Computed values

## Ba2PdMoTe4 [P1]
r2SCAN results
E_f: -1.15 eV/atom

## (C6H16O3N2)Cl2·H2O [P1]
HSE06 results
calculated bandgap energy: 6.51 eV

## In4Sn3O12 [R3]
DD-r2SCANH with spin-orbit coupling results
calculated bandgap energy: 3.41 eV
experimental value: In4Sn3O12 (alloy, R-3): optical gap = 3.8 eV (film, UV absorption edge)

## KCaGd2Y3O5Cl6 [Cm]
r2SCAN results
E_f: -3.08 eV/atom

## CoGeNS2 [P21/c]
r2SCAN+rVV10 results
E_f: -0.24 eV/atom

## YMnInO5 [Pnma]
r2SCAN+U results
theoretical density: 5.93 g/cm³
E_hull (compound itself excluded from the hull): 71 meV/atom

## AgZnAlO3 [C2/m]
r2SCAN results
calculated bandgap energy: 0.73 eV

## CaTi5Ag [P21/m]
r2SCAN results
E_f: 0.00 eV/atom

## KMgH3 [Pm-3m]
HSE06 results
calculated minimum direct band gap: 5.85 eV

## SrLa3SbSe4 [P2/m]
r2SCAN results
net magnetization: 0.00 μB/atom

## NaMg5Ni2O8 [Immm]
r2SCAN+U results
E_f: -2.38 eV/atom

## ordered Ba0.5Sr0.5In2 [Imm2]
r2SCAN results
theoretical density: 6.05 g/cm³
E_hull (compound itself excluded from the hull): 18 meV/atom
cohesive energy per atom: 2.86 eV/atom
DOS at EF: 0.19 per eV per atom